Simulation summary

* HfZrTa2Si2, (100)-cut slab, thickness of about 8 Å, with substitution of the outermost Ta by Mo: DFT (PBEsol) calculated band gap Eg 0.00 eV
* Pd3AsSe in C2/m, (100) facet, thickness t = 15.3 Å: HSEsol calculated band gap Eg 0.00 eV
* Sc4TiIn5 in P4/mmm, (110) surface, 6.6 Å film: HISS calculated band gap Eg 0.00 eV
* MgZn5Ge3O12 in P1: HSE06 hybrid DFT calculated band gap Eg 4.25 eV
* MgGa2SiAs4 in I-42m, (100) facet, thickness t = 5.8 Å: r2SCAN meta-GGA calculated band gap Eg 0.00 eV
* Cs2TeCl4Br2 in I4/mmm: r2SCAN+D4 calculated band gap Eg 2.42 eV
* CmO2 in Fm-3m, (110) surface, 9.5 Å film: PBEsol+SOC (remark: doubtful) calculated band gap Eg 0.00 eV
* Ru2Co3, (100)-cut slab, approximately 11 Å thick, {211} in cubic notation, with silver replacing the outermost ruthenium: HSE06 hybrid DFT calculated band gap Eg 0.00 eV
* Zr2PdGa in P4/mmm, (110) surface, 8.5 Å film: WC calculated band gap Eg 0.00 eV
* Cu2SiS3 in Imm2: HSE12 calculated band gap Eg 1.59 eV [experimental value: Cu2SiS3 (Cc): band gap 2.56 eV (powder)]
* SrCaTi2O6 in I-42m: HSEsol calculated band gap Eg 3.58 eV
* CeAu4Zn2 in I4/mmm, (100) facet, thickness t = 6.9 Å: rVV10 calculated band gap Eg 0.00 eV
* Fe3Pt2Ni in C2/m: HSE06 hybrid DFT calculated band gap Eg 0.00 eV
* Pb5CdSe6 in C2/m: r2SCAN meta-GGA calculated band gap Eg 1.04 eV
* CsNa2Li3Bi2 in P3m1: DFT (PBEsol) (remark: doubtful: the gap is so narrow that the bands may be crossed or inverted) calculated band gap Eg 0.03 eV
* GaAl3SbPAs2 in Amm2: LC-ωPBE calculated band gap Eg 5.46 eV
* Fe8Co2Si in C2/m: HISS calculated band gap Eg 0.00 eV
* SiSSe in P2_1/c, two-dimensional crystal, 2L: HISS calculated band gap Eg 4.37 eV
* MgCu5 in C2/m, (100) surface, 11.6 Å film: r2SCAN+D3(BJ)-ATM calculated band gap Eg 0.00 eV
* RaGa2Br6 in R3, two-dimensional crystal, thickness 1 layer: mTASK calculated band gap Eg 4.86 eV
* BaCa2Zn2Ga2 in R-3m, (11-20) facet, thickness t = 11.4 Å: HSE06 hybrid DFT calculated band gap Eg 0.00 eV
* Fe2PtAu in P4/mmm: HSE06 hybrid DFT calculated band gap Eg 0.00 eV
* Cd3SSe2 in Cc, (010) facet, thickness t = 6.4 Å: DFT (PBEsol) calculated band gap Eg 1.50 eV
* CaPb3Ag4Bi4 in Cm: WC calculated band gap Eg 0.00 eV
* SrAu6Si in R-3m, (10-10) facet, thickness t = 9.7 Å: DFT (PBEsol) calculated band gap Eg 0.00 eV
* EuZnSbF, (100)-cut slab, thickness of about 8 Å, with substitution of the outermost Sb by P: DFT (PBEsol) calculated band gap Eg 0.19 eV
* Ca4LaY3Ir4Zn4 in C2: DFT (PBEsol) calculated band gap Eg 0.00 eV
* Cd4MgHgZn2Te8 in Imm2: HLE16 calculated band gap Eg 1.42 eV
* CuBiS2 in Fdd2, (100) facet, thickness t = 3.8 Å: HISS calculated band gap Eg 2.55 eV [experimental value: bulk CuBiS2 (Pnma): band gap 1.65 eV (approximate value)]
* AgCrTe2 in R-3m: DFT-LDA calculated band gap Eg 0.00 eV
* K2AuAgO4 in Amm2, (010) facet, thickness t = 10.7 Å: r2SCAN meta-GGA calculated band gap Eg 0.38 eV
* Sr3TaN3 in Cmcm: GW (G0W0@r2SCAN) calculated band gap Eg 1.94 eV